We ran HISS on BaCu2Se2 (Pnma) and found that its calculated band gap is 2.1 eV. As measured, it has a band gap of 1.63 eV (diffuse reflectance).
We ran PBEsol+DMFT on MnFeGa (I4mm) and found that its calculated band gap is 0.0 eV.
When a (10-10) slab of Sc$_3$Pt$_2$ (~12 Å thick, outermost Pt replaced by Pd) is calculated with HSE12s, the calculated band gap is 0.0 eV.
We ran sX-LDA on the (110) cubic Cs2AgIrCl6 surface (Fm-3m) (14.2-Å-thick slab) and found that its calculated band gap is 1.7 eV.
We ran HSE on the (001) surface of AgAl (Fd-3m) (10.0 Å film) and found that its calculated band gap is 0.0 eV.
We ran GW (G0W0@r²SCAN) on a 2D sheet of TeSe$_2$ (C2) (3-layer) and found that its calculated band gap is 2.1 eV.
When a (001) film of Co2Pt (about 11 Å thick, with Ni for the outermost Co) is calculated with HSE, the calculated band gap is 0.0 eV.
When a (010)-oriented surface of GaAlAsSb (Pmc2$_1$) (7.2 Å slab) is calculated with WC, the calculated band gap is 0.5 eV.
We ran HISS on a (100)-oriented surface of Sr$_2$ZnPAs (P2$_1$/m) (14.1 Å slab) and found that its calculated band gap is 1.3 eV.
We ran HSEsol on a (11-20)-oriented surface of MgAg$_3$Ga$_3$ (R-3m) (8.3 Å slab) and found that its calculated band gap is 0.0 eV.
When La4HfZrRu2As4O4 (I-42m) is calculated with r²SCAN+rVV10, the calculated band gap is 0.0 eV.
When monoclinic manganese metagermanate is calculated with HSE (remark: not the ground state), the calculated band gap is 2.4 eV.
We ran r²SCAN on a (100) slab of SrFeCoSi$_2$ (~12 Å thick, outermost Sr replaced by Ca) (remark: doubtful) and found that its calculated band gap is 0.0 eV.
We ran r²SCAN on the (100) surface of YMnGe (P4/nmm) (11.8 Å film) and found that its calculated band gap is 0.0 eV.
We ran GGA-PBEsol on a (100)-oriented surface of γ-tellurium(IV) oxide (4.3 Å slab) and found that its calculated band gap is 3.5 eV. Measurements on bulk TeO2 (amorphous) find an optical gap of 3.79 eV (UV optical absorption).
When BaCF (C2/m) is calculated with HSE, the calculated band gap is 4.6 eV.
When Cs$_2$Pb$_2$STe$_2$ (C2/m) is calculated with HSE, the calculated band gap is 1.4 eV.
We ran HISS on a (100)-oriented surface of LaNbPO (P4/nmm) (12.0 Å slab) and found that its calculated band gap is 0.0 eV.
We ran HSE on pyroxene CaZnGe$_2$O$_6$ and found that its calculated band gap is 4.5 eV.
When Sr$_2$Li$_2$CuAgO$_4$ (C2) is calculated with PBEsol+D3(BJ), the calculated band gap is 1.8 eV.
When a (11-20)-oriented surface of PtNi$_2$Cu$_3$ (P3m1) (5.2 Å slab) is calculated with GGA-PBEsol, the calculated band gap is 0.0 eV.
When a (100) slab of ZrRh$_2$ (~11 Å thick, outermost Rh replaced by Ru) is calculated with HSE, the calculated band gap is 0.0 eV.
We ran GW (G0W0@PBEsol) on SnPt2O6 (C2/m) and found that its calculated band gap is 2.9 eV.
We ran HSE on a (100)-oriented surface of CaZn$_3$Ga (I4mm) (6.3 Å slab) and found that its calculated band gap is 0.0 eV.